compound & space group & case & observed & theory & remark & cell volume per atom [Å^3/atom] \\
\hline
tetragonal MnCo$_{2}$Ir$_{2}$ZnGa$_{2}$ & P4mm & - & - & HISS & doubtful & 13.7 \\
monoclinic FrAgCu$_{2}$S$_{2}$ & C2/c & chemically ordered, C2/c & - & PBEsol & - & 28.5 \\
tetragonal CuSnF$_{6}$ & I4/m & - & CuSnF6 (R-3): volume = 13.12 Å³/atom (diffraction) & SevenNet-l3i5 (machine-learned potential) & - & 15.7 \\
Ta2O5 & C2/m & at 12 GPa & Ta2O5 (Pmmm) at ambient pressure: volume = 12.73 Å³/atom (diffraction) & TPSS & - & 13.0 \\